Calculations on PtAgF6 (space group R-3, rhombohedral) with DFT (PBEsol) yield a volume of 13.7 Å³ per atom.
Calculations on VHfCN (space group R3m, rhombohedral) (under uniaxial strain of -0.75% in the [1-100] direction) with DFT (r2SCAN) yield a volume of 10.4 Å³ per atom.
Calculations on NbPd3Zn2 (space group P4/mmm) with PET-OMat-S (machine-learned potential) (remark: without LO-TO splitting) yield a highest zone-center phonon of 201 cm⁻¹.
Calculations on MgBeZn2Se4 (space group I-42m, tetragonal) with hybrid DFT (HSE06) yield a computed smallest direct gap of 3.149 eV and a hole mass (harmonic mean over directions) of 0.365 m_e.
Calculations on CrV2NbN4 (space group R3m, rhombohedral) with OFR2 (remark: doubtful) yield a density of states within about 0.2 eV of the Fermi level of 0.669 states/eV per atom, a spin polarisation near the Fermi level of 5.91 % and a largest spin moment on one atom of 2.553 μB.
With PET-OMat-S+D3(BJ) (machine-learned potential), we obtain for C16H12N8O2 (space group P-1, triclinic) a lowest optical phonon at the zone centre (negative if imaginary) of 53.05 cm⁻¹.
Measurements on GdNbO4 (C2/c) find an optical gap of 4.93 eV (from a fit that allows for excitons, at an unstated temperature, by diffuse reflectance, on a powder). With DD-PBE0, we obtain for GdNbO4 (space group C2/c) (+3% biaxial strain in the (001) plane) a computed band gap of 5.69 eV.
With hybrid DFT (HSE06), we obtain for cesium tetrachloromanganate(II) (space group I4/mmm, tetragonal) (remark: not the ground state) a volume of 32.7 Å³ per atom.
With DFT (r2SCAN), we obtain for Y4RuNi3 (space group I4/mmm, tetragonal) (50% unlike-species pairs, I4/mmm ordering) a density of 6.826 g/cm³, a mean distance to the nearest neighbour of 2.915 Å, a lattice constant a of 4.771 Å and a lattice constant c of 27.05 Å.
Calculations on Pb2CoPO6 (space group Fm-3m) with DFT (PBEsol) yield a magnetic moment of 0.40 μB per atom.
Calculations on CaIn3 (space group Pm-3m, cubic) (at the lattice parameters of CaPb3) with DFT (PBEsol) yield a computed band gap of 0.00 eV.
In experiments on C20H8S2 (P21/c), a = 9.659, b = 4.373 Å (single crystal, 173 K, single-crystal X-ray diffraction, on the paper's own axes). Calculations on C20H8S2 (space group P21/c) (at 4.5 GPa) with r²SCAN+D3(BJ) yield a lattice constant b of 3.579 Å, a lattice constant c of 17.53 Å, a density of 1.961 g/cm³, a mean distance to the nearest neighbour of 1.246 Å, a shortest distance from H to its first shell of neighbours of 1.075 Å and a longest distance from H to its first shell of neighbours of 1.081 Å.
Calculations on Al2Se3S2 (space group Cm) (on the lattice of In2Se3S2) with r²SCAN+D3(BJ) yield an electron effective mass of 0.32 electron masses.
With hybrid DFT (HSE06), we obtain for ordered Mg0.5Zn0.5Ti2Ag (space group R-3m, rhombohedral) (remark: doubtful) a bulk modulus of 96 GPa.
Calculations on Tl4SnSe8 (space group R3m) (-2.25% uniaxial strain along [0001], other dimensions held) with DFT (r2SCAN) yield an energy relative to the unstrained cell of 3.172 meV/atom and a uniaxial stress, positive in tension of -1.505 GPa.
Calculations on Cs2CdClI3 (space group Immm, orthorhombic) with BEEF-vdW yield an electron effective mass of 0.47 electron masses.
With DFT (PBEsol), we obtain for Y2FeC (space group Immm, orthorhombic) a lattice constant a of 3.499 Å, a lattice constant b of 3.632 Å, a lattice constant c of 12.64 Å, a density of 5.081 g/cm³, a mean distance to the nearest neighbour of 2.110 Å and a shortest distance from Fe to its first shell of neighbours of 1.816 Å.
With vdW-DF2, we obtain for YRu2GaC (space group Cmcm, orthorhombic) (remark: doubtful: it includes the strain energy of another functional's geometry) a formation energy of -0.33 eV per atom.
With DFT (PBEsol), we obtain for NbCoCu4 (space group F-43m, cubic) a lowest optical phonon at the zone centre (negative if imaginary) of 79.76 cm⁻¹.
With AM05, we obtain for RuCo4Al5 (space group P4/mmm) (remark: doubtful: it includes the strain energy of another functional's geometry) a formation energy of -0.62 eV per atom.
In the lab, TiO2 (I41/amd) shows a hole mass of 0.8 m_e (anatase). Calculations on anatase titania with vdW-DF-cx yield a hole mass (harmonic mean over directions) of 1.415 m_e.
With DFT (r2SCAN), we obtain for ordered Cd0.5Zn0.5S0.5Se0.5 (space group R3m, rhombohedral) a volume of 24.0 Å³ per atom.
With DFT (LDA), we obtain for YPd2Sn2 (space group I4/mmm) a formation energy of -0.71 eV per atom.
With PET-OMat-S (machine-learned potential), we obtain for K2SCl4Br2 (space group I4/mmm, tetragonal) a formation energy of -1.08 eV per atom.